formula; symmetry; functional; mean atomic volume [Å³ per atom]; observed
triclinic Sb2SeTe2; P-1, #2; PET-OMAD-S+D3(BJ) (machine-learned potential); 28.0; Sb2SeTe2 (R-3m): volume 30.32 Å³/atom (302 K, diffraction)
orthorhombic TaRuRh2; Cmcm, #63; r2SCAN; 14.5; -
tetragonal TaNi2Al3; P4/mmm, #123; PET-OMat-S (machine-learned potential); 13.6; -
monoclinic ordered PtS1.5Te0.5; Pm, #6; r2SCAN+D3(BJ); 20.1; -
hexagonal NbPdSi; P-62m, #189; PET-OMat-S (machine-learned potential); 15.4; -
cubic RhCoZnAl; F-43m, #216; SevenNet-l3i5 (machine-learned potential); 12.9; -
Y3GeC; Pm-3m; PBEsol; 21.6; -
Ga2Al2As3Bi; Cm; r2SCAN; 25.1; -
tetragonal BeAg2Cl4; I-42m, #121; PBEsol; 24.7; -
Y3Pt2AgIn3; P-62m; PBEsol; 21.4; -
cubic MgRuCoGe; F-43m, #216; r2SCAN+rVV10; 12.8; -
hexagonal Co2PdNi; P-6m2, #187; EAM (force field); 12.2; -